hybrid DFT (HSE06) run on K2PBr5 [C2] finished: calculated E_g (direct) = 2.931 eV
r²SCAN0+SOC run on Cd8S6TeSe [Pm], on the lattice of Hg8S6TeSe finished: calculated E_g (direct) = 2.730 eV
DD-PBE0 run on Tl2AsF5 [I4mm] finished: calculated E_g (direct) = 6.497 eV
hybrid DFT (HSE06) run on MoTiY2O8 [I-4] finished: calculated E_g (direct) = 4.029 eV
WC run on sinoite (disilicon dinitride oxide) finished: calculated E_g (direct) = 5.186 eV
mTASK run on CdAg2SiS4 [Pmn2_1], +0.8% biaxial strain in the (010) plane finished: calculated E_g (direct) = 2.698 eV; vs experiment: unstrained CdAg2SiS4 (Pmn21): band gap 2.56 eV (powder, diffuse reflectance)
HISS run on Ba3P2O8 [R-3m] finished: calculated E_g (direct) = 7.928 eV
DFT (r2SCAN) run on InK3Br4 [I4/mmm], +1.2% biaxial strain in the (001) plane finished: calculated E_g (direct) = 2.814 eV
hybrid DFT (HSE06) run on Y2InSbO7 [Ama2] finished: calculated E_g (direct) = 4.489 eV; vs experiment: Y2InSbO7 (pyrochlore, Fd-3m): optical gap 2.62 eV
B3PW91 run on GaZnNO [Pmc2_1] finished: calculated E_g (direct) = 2.934 eV
GLLB-SC run on magnesium cyanamide [R-3m] finished: calculated E_g (direct) = 7.235 eV
hybrid DFT (HSE06) run on monoclinic gallium(III) sulfide, at 4 GPa finished: calculated E_g (direct) = 3.141 eV; vs experiment: Ga2S3 (Cc) at ambient pressure: band gap 2.8 eV
optB88-vdW run on strontium hexafluorosilicate [Fm-3m] finished: calculated E_g (direct) = 7.032 eV
hybrid DFT (HSE06) run on Na2LaO6I [R-3], -1% biaxial strain in the (11-20) plane finished: calculated E_g (direct) = 4.676 eV
hybrid DFT (HSE06) run on zinc-blende GaN [F-43m], -1.5% uniaxial strain along [111] finished: calculated E_g (direct) = 2.993 eV; vs experiment: unstrained GaN (cubic, F-43m): band gap 3.3 eV
hybrid DFT (HSE06) run on ZnMg2O3 [Immm] finished: calculated E_g (direct) = 3.250 eV
GW (G₀W₀@HSE06) run on HfBaAs2O8 [C2/m] finished: calculated E_g (direct) = 7.291 eV
HSE06+D3 run on arsenic triselenide [P-3m1], +0.8% biaxial strain in the (0001) plane finished: calculated E_g (direct) = 1.005 eV, energy relative to the unstrained structure = 1.179 meV per atom, mean in-plane stress (negative in compression) = 1.050 GPa; vs experiment: unstrained As2Se3 (phase not stated): smallest direct gap 2.0 eV (single crystal, 300 K, optical absorption)
hybrid DFT (HSE06) run on Cd4SnSe5 [I-4], +3% biaxial strain in the (001) plane, other dimensions held finished: calculated E_g (direct) = 2.043 eV
hybrid DFT (HSE06) run on InNbO4 [P2/c], at 8 GPa finished: calculated E_g (direct) = 5.153 eV
GW (G₀W₀@r²SCAN) run on TaBa2NO3 [Cmcm] finished: calculated E_g (direct) = 2.025 eV
hybrid DFT (HSE06) run on Mg4SSeTe2 [P3m1] finished: calculated E_g (direct) = 2.606 eV, direction-averaged hole mass m_h (harmonic mean) = 0.529 m0
TASK run on Ruddlesden–Popper Ti3Sr4O10, +0.8% biaxial strain in the (110) plane finished: calculated E_g (direct) = 2.977 eV
DFT (LDA) run on Zn4SSe3 [P-4m2] finished: calculated E_g (direct) = 1.246 eV
DFT (LDA) run on InP [P42/mnm] finished: calculated E_g (direct) = 0.713 eV; vs experiment: InP (F-43m): band gap 1.35 eV (300 K)
DFT (LDA) run on B3 magnesium telluride, +2.4% uniaxial strain along [110], other dimensions held finished: calculated E_g (direct) = 2.231 eV; vs experiment: unstrained MgTe (zincblende, F-43m): band gap 3.4 eV (direct, low temperature)
hybrid DFT (HSE06) run on BiRhTi [F-43m] finished: calculated E_g (direct) = 2.130 eV, direction-averaged hole mass m_h (harmonic mean) = 0.538 m0
r²SCAN+rVV10 run on β-Si3N4 [P63/m], at 9 GPa finished: calculated E_g (direct) = 5.306 eV; vs experiment: Si3N4 (cubic spinel, Fd-3m) at ambient pressure: band gap 4.8 eV (powder, soft X-ray absorption and emission spectroscopy)
PBEsol+U run on ZnMg2S3 [P6_3/mcm], on the lattice of Mg2ZnSe3 finished: calculated E_g (direct) = 2.137 eV
DD-RSH-CAM run on magnesium hafnate [R-3] finished: calculated E_g (direct) = 8.423 eV
HISS run on Ba4SeTe3 [Cmmm] finished: calculated E_g (direct) = 2.499 eV
DFT (r2SCAN) run on chlorine azide [Cmc2_1], at 2 GPa finished: calculated E_g (direct) = 2.497 eV